Calculated properties

Within PBEsol+DMFT, Ni4 Ti1 (space group R-3m, no. 166) is found to have a computed band gap of 0.0 eV. O6 Si2 Zr1 (space group C222, no. 21) (at 5 GPa) was studied in r2SCAN0, where its computed band gap equals 7.8 eV. Within HSE06+D3(BJ), Re2 S5 Te3 W2 (space group P3m1, no. 156) (-2% isotropic strain within the (0001) plane) is found to have a computed band gap of 0.0 eV. Within PBEsol, C2 Hf1 Ti2 (space group P3m1, no. 156) is found to have a computed band gap of 0.0 eV. Within HSE06, Cl1 Eu1 H1 (space group P4/nmm, no. 129) is found to have a computed band gap of 2.0 eV. Au2 Pb3 (space group P6_3/mmc, no. 194) (+1% isotropic strain within the (0001) plane) was studied in LAK, where its computed band gap equals 0.0 eV. Gd2Ni2In (space group P4/mbm) was studied in HSEsol, where its computed band gap equals 0.0 eV. Within HSE06+D3(BJ), Sc2GeAt2 (space group R-3m) is found to have a computed band gap of 0.5 eV. Within r2SCAN, Au1 Pt3 (space group Cmmm, no. 65) is found to have a computed band gap of 0.0 eV. As measured, P (A17, Cmce) has a band gap of 0.3 eV. P (space group R-3m, no. 166) was studied in r2SCAN+D3(BJ), where its computed band gap equals 0.0 eV. Within PBEsol, Al3 Ta4 Ti1 (space group Fmmm, no. 69) is found to have a computed band gap of 0.0 eV. Within PBEsol, Sr4NbSb3O14 (space group Cm) (remark: doubtful) is found to have a computed band gap of 0.8 eV. Ag1 La2 Pb1 (space group Fm-3m, no. 225) was studied in optB86b-vdW, where its computed band gap equals 0.0 eV. NiAs-type NbS (+3% [1-100] uniaxial strain) was studied in WC, where its computed band gap equals 0.0 eV. Cd1 Hg2 Mg1 Se4 (space group I-42m, no. 121) (+3% isotropic strain within the (110) plane) was studied in HSE06, where its computed band gap equals 0.9 eV. In the lab, unstrained GeSe (Pnma) shows a band gap of 1.2 eV (optical). Within HSE06, alpha-GeSe (space group Pnma, no. 62) (-1.5% isotropic strain within the (001) plane) is found to have a computed band gap of 1.3 eV. Be1 Hg1 Se5 Zn3 (space group C2, no. 5) (Imm2-type order, 20% pairs of dissimilar atoms) was studied in r2SCAN, where its computed band gap equals 1.3 eV. Within LDA (VWN), Sb4 Se7 Sn1 (space group P-3m1, no. 164) is found to have a computed band gap of 0.0 eV. Within HSE06, Re1 Ti8 (space group I4/mmm, no. 139) is found to have a computed band gap of 0.0 eV. YBa2Ag3O6 (space group P4/mmm) (at 16 GPa) was studied in r2SCAN, where its computed band gap equals 0.0 eV. Within HSE06, ReSTe (space group F-43m) (+3% biaxial strain in the (111) plane, other dimensions held) is found to have a computed band gap of 0.2 eV. Ir1 Mo1 Ni1 (space group P2_1/m, no. 11) (-1.5% equibiaxial strain in (001), other strain components zero) was studied in LDA, where its computed band gap equals 0.0 eV. Within rVV10, C10H9ClN2O (space group P-1, no. 2) (remark: doubtful: the cell isn't fully relaxed) is found to have a computed band gap of 2.9 eV. Nb4Ge2BC (space group P312) was studied in PBEsol, where its computed band gap equals 0.0 eV.